CoNiCu (I4mm), under biaxial strain of +2% in the (100) plane
functional: PET-OMat-S (machine-learned potential)
mean atomic volume: 11.4 Å³ per atom

WCrSb2Cl2 (P-6m2)
functional: rev-vdW-DF2
mean atomic volume: 22.3 Å³ per atom

4H-SiC (P63mc), started as P63mc
functional: PBEsol+D3(BJ)
mean atomic volume: 10.3 Å³ per atom
experiment: SiC (R3m): volume = 10.33 Å³/atom (diffraction)

AgAu3Se2 (R-3m)
functional: DFT-PBE
mean atomic volume: 21.0 Å³ per atom

LiCaAlF6 (P-31m)
functional: SevenNet-l3i5 (machine-learned potential)
mean atomic volume: 13.4 Å³ per atom
experiment: LiCaAlF6 (P-31c): volume = 11.63 Å³/atom (diffraction)

HfWO5 (Pmm2)
functional: PET-OMat-S (machine-learned potential)
mean atomic volume: 14.5 Å³ per atom

MgSnZn2O4 (C2/m), at 4 gigapascals
functional: SevenNet-0 (machine-learned potential)
mean atomic volume: 11.6 Å³ per atom

WMo3 (R-3m), +1.2% uniaxial strain along [1-100]
functional: PET-MAD-S 1.6 (machine-learned potential)
mean atomic volume: 16.0 Å³ per atom